DFT-PBEsol predicts that RuNiSi₄ [R3̄m] has a lattice constant a of 3.866 Å, a lattice constant c of 19.43 Å, a density of 5.392 g/cm³, a mean distance to the nearest neighbour of 2.355 Å, a shortest distance from Ni to its first shell of neighbours of 2.329 Å and a longest distance from Ni to its first shell of neighbours of 2.367 Å.
DFT-r2SCAN gives zircon-type ScPO₄ a theoretical band gap of 5.31 eV. In the lab, it shows an optical gap of 7.0 eV (single crystal, excitonic).
LDA+SOC predicts that SiGa [I4̄m2] (remark: doubtful: it includes the strain energy of another functional's geometry) has an energy of formation of 0.21 eV per atom.
MACE-MPA-0 (machine-learned potential) predicts that PtNiGeSi [Pmc2₁] (remark: without LO-TO splitting) has a top optical phonon of 357 cm⁻¹.